DFT results

At the TPSS level, Ba2TiPbO6 (Amm2) shows an electron effective mass m* of 0.54 m_0. At the GGA-PBE level, B2CoMn (Amm2) shows a net magnetic moment μ of 0.44 μ_B/atom. In experiments on Co0.5Mn0.5B (alloy, Pnma), the saturation moment per atom is 0.4245 μB (VSM). According to GGA-PBEsol, GeSi5 (P3m1) (at 2 GPa) has a volumetric change of -2.100 %. According to LAK, monoclinic AlNbO4 (C2/m) (+1.2% uniaxial strain along [100]) has a theoretical band gap of 4.19 eV. According to MACE-MPA-0 (machine-learned potential), ClLiO3 (Pnma) has a mean atomic volume of 12.9 Å³/atom. According to PBE+U, Cs2CuF6Sb (P4/mmm) has an electron effective mass m* of 0.45 m_0. At the PET-OMat-S (machine-learned potential) level, SeTe2Zn3 (C222) shows a lowest q = 0 optical phonon frequency ν_opt (minus sign if imaginary) of 51.45 cm-1. According to PET-OMat-S (machine-learned potential), Al3RhN (Pm-3m) has an arithmetic mean of the Voigt and Reuss shear moduli of 46.21 GPa, an E_Hill of 127.6 GPa, a stiffness matrix element C11 of 214.7 GPa, a stiffness matrix element C12 of 158.7 GPa, a stiffness matrix element C44 of 64.65 GPa and a Voigt-Reuss-Hill Poisson ratio ν_VRH of 0.380. At the vdW-DF2 level, PtSeTe (P3m1) (pressure: 1 GPa) (remark: doubtful: it relaxed to a cell whose proportions differ from the given one's by over 8%) shows a DOS within ~0.2 eV of EF of 0.323 states/eV per atom and a mean Fermi velocity ⟨vF⟩ of 4.211 10⁵ m/s. According to revPBE, HfSi5N8 (I-4) has a theoretical band gap of 3.45 eV. At the RPBE level, lanthanum iron oxide (LaFeO3) (R-3c) shows a net magnetic moment μ of 0.64 μ_B/atom. Experimentally, LaFeO3 (orthorhombic perovskite, Pnma) has a saturation moment per atom of 0.0088 μB (single crystal, in a saturating field, weak ferromagnetic moment of canted antiferromagnet). At the GGA-PBE level, a free-standing 2D crystal of Sb2Se2SnTe2 (uniaxial strain εxx = +3.2%, x ∥ shortest lattice vector) (remark: doubtful) shows an ionization potential (IP) of 4.62 eV.